formula	space group	system	expt.	method	remark	result
Rh	Fm-3m	-	-	LDA	-	density of electronic states g(E) within roughly 0.4 eV on either side of the Fermi level 1.412 states/eV per atom
Au8CuGe2	C2/m	-	-	PET-OMat-S (machine-learned potential)	-	cell volume per atom 17.9 Å³/atom
NbMnCoGa	F-43m, No. 216	neutral gallium vacancy, supercell size: 32 atoms	-	PBEsol	-	spin polarisation in the vicinity of the Fermi level -9.07 %
NiAgPd2In	Cm	-	-	r2SCAN	-	cell length a 5.058 Å; unit-cell parameter b 2.919 Å; cell length c 11.11 Å; ρ_calc 10.12 g/cm^3; average distance from each atom to its closest neighbor 2.676 Å; average distance from Ni to its 12 nearest neighbors 2.749 Å
TiTaAlC	P-6m2, No. 187	neutral neon interstitial, supercell size: 32 atoms	-	r2SCAN	-	density of electronic states g(E) within roughly 0.4 eV on either side of the Fermi level 0.307 states/eV per atom
Cu2HfSe2Te	C2/m, No. 12	(110) face, thickness t = 11.5 Å	-	r2SCAN	-	surface energy 0.54 J/m²
Ir2Al8Ge	C2/m	(010) surface, 14.2 Å film	-	r2SCAN	-	average distance from each atom to its closest neighbor 2.507 Å; slab thickness between the outermost nuclei 11.94 Å; shortest interatomic distance 2.422 Å
La3Y2Sn3	P63/mcm	neutral La-on-Y antisite, 32-atom cell	-	SCAN+rVV10	-	density of electronic states g(E) within roughly 0.4 eV on either side of the Fermi level 0.875 states/eV per atom
GeSeTe	Pmm2, No. 25	atomically thin sheet, 3-layer	-	HSE06+D3(BJ)	doubtful	WF 4.64 eV
PbSn2Te3	Immm, No. 71	(100) face, thickness t = 11.2 Å	-	LDA	doubtful: it includes the strain energy of another functional's geometry	surface energy 0.44 J/m²
RuB2	-	(100) film, about 10 Å thick, with Co for the outermost Ru	-	r²SCAN+rVV10	-	density of electronic states g(E) within roughly 0.2 eV on either side of the Fermi level 0.282 states/eV per atom
Ti2CoAl2	I4mm, No. 107	-	-	LDA	-	density of electronic states g(E) within roughly 0.4 eV on either side of the Fermi level 0.832 states/eV per atom
LiNbO3-type magnesium titanate	-	-	MgTiO3 (R-3): Debye temperature = 687 K (from elastic constants, from the density and sound velocities measured by Liebermann); MgTiO3 (ilmenite structure, R-3): longitudinal speed of sound = 8.38 km/s (polycrystal), transverse speed of sound = 4.49 km/s (polycrystal)	MACE-MPA-0+D3(BJ) (machine-learned potential)	-	single-crystal elastic constant C44 71.68 GPa; νH 0.286; vL (polycrystal) 8.383 km s⁻¹; shear sound speed (polycrystalline) 4.588 km s⁻¹; Debye temperature ΘD from the average sound velocity 699.3 K
Fe5PtPd3Ni	P4mm, No. 99	(110) face, thickness t = 3.7 Å	-	r2SCAN	-	surface energy 2.02 J/m²
SrPtAs2	Cmcm	-	-	r2SCAN	-	density of electronic states g(E) within roughly 0.4 eV on either side of the Fermi level 0.320 states/eV per atom
La2Pt3AgSi4	P-4m2	Ge substituting for Si (site 1 of 3), 12.5% Ge	-	vdW-DF-cx	-	density of electronic states g(E) within roughly 0.4 eV on either side of the Fermi level 0.438 states/eV per atom
RuNi2Cu	Cm	Zn substituting for Cu, 1 in 9	-	r2SCAN	-	density of electronic states g(E) within roughly 0.4 eV on either side of the Fermi level 1.091 states/eV per atom; spin polarisation in the vicinity of the Fermi level -30.07 %; largest single-site spin moment (m_max) 0.796 Bohr magnetons
BaPdAgZn	-	(11-20) film, about 9 Å thick, with Mg for the outermost Ag	-	HSE06	-	WF 2.97 eV
lithium arsenide	P63/mmc, No. 194	(0001) face, thickness t = 3.9 Å	-	rev-vdW-DF2	-	E_vac − E_VBM 3.03 eV
Sn3P4	R-3m, No. 166	(11-20) face, thickness t = 8.2 Å	-	HISS	doubtful: it includes the strain energy of another functional's geometry	surface energy 0.48 J/m²
Pb3CdS2Te2	Pm, No. 6	gallium replacing cadmium, 1-in-4 replacement	-	HSE06	doubtful	computed largest energy gap near the Fermi level 0.356 eV
NbMoSe3Te	Imm2, No. 44	-	-	optB88-vdW	-	computed band gap Eg 0.00 eV
Y2HfO5	C2/c, No. 15	neutral yttrium vacancy, supercell size: 32 atoms	-	mTASK	-	net spin magnetisation per cell 3 Bohr magnetons; largest single-site spin moment (m_max) 0.747 Bohr magnetons
Ti2RhCo5	I4/mmm, No. 139	neutral cobalt antisite on the titanium site, supercell size: 32 atoms	-	r2SCAN	-	density of electronic states g(E) within roughly 0.4 eV on either side of the Fermi level 0.694 states/eV per atom; spin polarisation in the vicinity of the Fermi level -80.02 %; net spin magnetisation per cell 26.66 Bohr magnetons; largest single-site spin moment (m_max) 2.092 Bohr magnetons
In2AlGa5As6Sb2	Pm, No. 6	close dopant pair	-	SevenNet-l3i5 (machine-learned potential)	-	pair interaction energy (negative = attractive) 0.000 eV
TaW	P-1, No. 2	(001) face, thickness t = 9.1 Å	-	LDA	doubtful	density of electronic states g(E) within roughly 0.2 eV on either side of the Fermi level 0.766 states/eV per atom
ordered AlP0.5As0.5	Pca21, No. 29	(100) face, thickness t = 3.4 Å	-	PBEsol	-	surface energy 0.54 J/m²
TiIrSi	Pnma	neutral Ti vacancy, 24-atom cell, from the pure elements	-	HSE06	doubtful: it includes the strain energy of another functional's geometry	energy of formation 3.32 eV
LaPdIn2	Cmcm, No. 63	(001) face, thickness t = 18.7 Å	-	HSE06	doubtful: it includes the strain energy of another functional's geometry	surface energy 1.07 J/m²
ZrRu3C	Pm-3m	-	-	OFR2	-	density of electronic states g(E) within roughly 0.4 eV on either side of the Fermi level 0.340 states/eV per atom
Ca3PbCu4As4F4	I4mm	-	-	LDA	-	density of electronic states g(E) within roughly 0.4 eV on either side of the Fermi level 0.391 states/eV per atom
BaSr2TaN3	Amm2, No. 38	-	-	PET-MAD-S 1.6+D3(BJ) (machine-learned potential)	-	shear sound speed (polycrystalline) 2.342 km s⁻¹; Debye temperature ΘD from the average sound velocity 283.8 K